Calculated properties

With DFT (PBEsol), we obtain for K2SnBr4 in C2/m a V/N of 34.3 Å^3/atom.
Calculations on TiRhZn in Cmcm with DFT (r2SCAN) yield a V/N of 14.9 Å^3/atom.
Calculations on V2MnRu3 in P4/mmm with DFT (r2SCAN) (remark: not the ground state) yield a V/N of 13.6 Å^3/atom.
Calculations on RbSc2F7 in Cmmm with DFT (PBEsol) yield a V/N of 14.2 Å^3/atom.
Calculations on LuBiO3 in R3c with PET-MAD-S 1.6+D3(BJ) (machine-learned potential) yield a V/N of 14.7 Å^3/atom.
Calculations on Sc2NiPtSe7 in Imma with PET-OMat-S (machine-learned potential) yield a V/N of 21.7 Å^3/atom.
Calculations on HgPF6Br in P1 with HSE06+D3 yield a V/N of 16.2 Å^3/atom.
With DFT (PBEsol), we obtain for Pb2VO4 in I4/mmm a V/N of 13.3 Å^3/atom.
With DFT (PBEsol), we obtain for Ga2AlSb3 in Cmc21 a V/N of 28.7 Å^3/atom.
In the lab, GeO2 (P42/mnm) shows a volume of 9.21 Å³/atom (diffraction). Calculations on GeO2 in C2/c with SevenNet-l3i5+D3(BJ) (machine-learned potential) yield a V/N of 13.3 Å^3/atom.
Calculations on Cd3SSeTe in Imm2 with DFT (r2SCAN) yield a V/N of 29.7 Å^3/atom.
With DFT (r2SCAN), we obtain for GaAlIn3BP6 in Cm a V/N of 21.2 Å^3/atom.
Calculations on MoCrAs3P in Cm with HSEsol yield a V/N of 14.6 Å^3/atom.
With PET-OMAD-S (machine-learned potential), we obtain for ordered GeS0.5Te0.5 in P21/m a V/N of 22.8 Å^3/atom.
Calculations on Ti2Ag3AuGa2 in P4mm with DFT (PBEsol) yield a V/N of 16.4 Å^3/atom.
Calculations on Ta3Te5Se in Cm with r²SCAN+D3(BJ) yield a V/N of 25.8 Å^3/atom.
With hybrid DFT (HSE06), we obtain for Sr3SiCl2 in Immm a V/N of 31.8 Å^3/atom.
Calculations on WPt3CuAg in I4/mmm with revTPSS yield a V/N of 14.8 Å^3/atom.
Calculations on Hf3AlC in Cmcm with PET-OMat-S (machine-learned potential) yield a V/N of 17.4 Å^3/atom.
Experiment gives CdV2O6 (C2/m) a volume of 12.01 Å³/atom (diffraction). With PET-OMAD-S+D3(BJ) (machine-learned potential), we obtain for CdV2O6 in Amm2 a V/N of 16.7 Å^3/atom.
Calculations on ordered SrAu2Sn0.5Ge1.5 in P-4m2 with DFT (PBEsol) yield a V/N of 21.9 Å^3/atom.
With DFT (PBEsol), we obtain for Sc3Pd2Cu in P4/mmm a V/N of 17.2 Å^3/atom.
Calculations on In2S in P21/m with PET-MAD-S 1.6 (machine-learned potential) yield a V/N of 24.8 Å^3/atom.
Experiment gives V2O5 (Pmmn) a volume of 12.91 Å³/atom (diffraction). With DFT (r2SCAN), we obtain for α-V2O5 in Pmmn a V/N of 12.7 Å^3/atom.
With PET-MAD-S 1.6 (machine-learned potential), we obtain for Rb2TeBrCl3I2 in Cm a V/N of 36.8 Å^3/atom.
Calculations on InSiS3 in C2/m with HSE06+D3 (remark: doubtful: it relaxed to a cell whose proportions differ from the given one's by over 8%) yield a V/N of 22.9 Å^3/atom.
With rev-vdW-DF2, we obtain for Ga6Te2Se3S in Cm a V/N of 26.2 Å^3/atom.
Calculations on ordered SrS0.2Se0.8 in I4/mmm with DFT (PBEsol) yield a V/N of 29.1 Å^3/atom.
Calculations on Sc2IrAl in P4/mmm with OFR2 yield a V/N of 17.6 Å^3/atom.
With DFT (r2SCAN), we obtain for CuNiZn2Ge in P2/m a V/N of 13.9 Å^3/atom.
Calculations on AlIn7 in P-6m2 with DFT (r2SCAN) yield a V/N of 25.0 Å^3/atom.
Calculations on LaOAt in P4/nmm with rev-vdW-DF2 yield a V/N of 27.6 Å^3/atom.